Computed values

Crystal  Space group  System  Functional  Remark  Result  measured
NOIF4  I4cm  at 1 GPa  r²SCAN+D3(BJ)  -  computed bandgap energy 1.07 eV  -
monoclinic Pt2ZrTeSe5  Cm  -  DFT-PBEsol  without LO-TO splitting  highest phonon wavenumber at q = 0 (without LO–TO splitting) 266 1/cm  -
tetragonal Ba3Hf2O7  I4/mmm  -  DFT-PBEsol  doubtful  hole conductivity effective mass (directional harmonic mean) 1.409 mₑ  -
rhombohedral Pb4CdSe5  R-3m  -  DFT (r2SCAN)  -  atomic volume 28.1 Å³ per atom  -
rock salt HgTe  -  -  WC  -  density of states N(E) averaged over approximately E_F ± 0.2 eV 0.563 states/eV per atom; ⟨v_F⟩ 8.462 10⁵ m/s  -
orthorhombic Lu2SSe2  Imm2  -  DFT (r2SCAN)  -  computed bandgap energy 1.83 eV  -
rhombohedral Pb6ZnSTe6  R3m  -  DFT-PBEsol  -  E_form -0.34 eV per atom  -
Ba9Ge4O  I4/m  -  hybrid DFT (HSE06)  -  E_form -0.84 eV per atom  -
monoclinic ordered HfSe1.25S0.75  Pm  Pm order with 46% unlike pairs  optB86b-vdW  -  computed bandgap energy 0.45 eV  -
monoclinic Ga2F3  C2/m  at 16 GPa  DFT-PBEsol  -  computed bandgap energy 1.20 eV  -
rhombohedral KAg2BiCl6  R-3  -  DFT-PBEsol  -  atomic volume 30.0 Å³ per atom  -
In6P4AsSb  P3m1  at 1.5 GPa  PET-OMat-S (machine-learned potential)  -  atomic volume 27.7 Å³ per atom  -
hexagonal BaHOI  P6_3mc  -  DFT-PBEsol  -  bulk modulus B_0 29 GPa  -
open-framework Si (Si24)  Cmcm  +1.6% uniaxial strain along [001]  hybrid DFT (HSE06)  -  lattice parameter along the a axis 3.812 Å; length of lattice vector b 10.65 Å; c lattice constant 12.87 Å; density 2.142 g/cc; mean NN distance 2.339 Å; shortest Si–neighbor distance in the first coordination shell 2.332 Å  Si (Cmcm): a = 3.815, b = 10.684, c = 12.628 Å (single crystal, 100 K, single-crystal X-ray diffraction, on the paper's own axes); unstrained Si (Si24, Cmcm): density 2.163 g/cm³
triclinic Zn2SnPbAs2Sb2  P1  -  PET-OMAD-S (machine-learned potential)  -  Hill-averaged shear modulus G_H 19.13 GPa; modulus of elasticity (Hill average) 50.60 GPa; ω_max(Γ) of the simulation cell 238.4 1/cm; energy relative to the ordered C2 structure 12.84 meV per atom; ν_VRH 0.323; isotropic aggregate V_P 3.437 km s⁻¹  -
rhombohedral Sr2CoGe  R3m  +1% uniaxial strain along [0001]  DFT-PBEsol  -  density of states N(E) averaged over approximately E_F ± 0.2 eV 1.025 states/eV per atom  -